Simulation summary

formula; symmetry; system; theory; result; measured
CoCO3; R-3c; -; optB88-vdW; spin moment at the Co site 2.47 Bohr magnetons; -
K2EuSiSe5; P21/c; -; HSEsol; volume per atom 28 A^3/atom; volume = 28.44 Å³/atom (171 K, diffraction)
BGO (bismuth orthogermanate); -; -; AM05; incompressibility 49 GPa; -
Ba3Tb2P4S16; Pbcn; -; HSEsol; "a-axis lattice constant 19.001 Å; unit-cell parameter b 10.236 Å; unit-cell parameter c 12.564 Å"; a = 19.113, b = 10.261, c = 12.616 Å (293 K, diffraction, on the paper's own axes)
pyrope garnet Mg3Al2Si3O12; -; -; r²SCAN0; "elastic constant C33 318 GPa; elastic constant C44 97.6 GPa; elastic constant C66 97.6 GPa"; C44 = 92 GPa (pyrope, single crystal, 298 K, adiabatic)
hexagonal holmium manganite; P63cm; -; vdW-DF3-opt2; "isotropic shear modulus 74.1 GPa; isotropic Young's modulus 193 GPa; Poisson's ratio of a randomly oriented polycrystal 0.306; elastic constant C11 225 GPa; elastic constant C12 111 GPa; elastic constant C13 131 GPa"; -
BaIn2O4 (barium indium oxide); P21/c; r²SCAN-relaxed geometry; CAM-B3LYP; calculated bandgap 5.6 eV; band gap = 2.8 eV (monoclinic, powder, diffuse reflectance)
rock-salt sodium fluoride; -; r²SCAN-relaxed geometry; r²SCAN with independent particles and G0W0's gap, at 589 nm; "index of refraction 1.29; Δn 0.000"; refractive index = 1.325 (NaCl structure, at 589 nm, 298 K)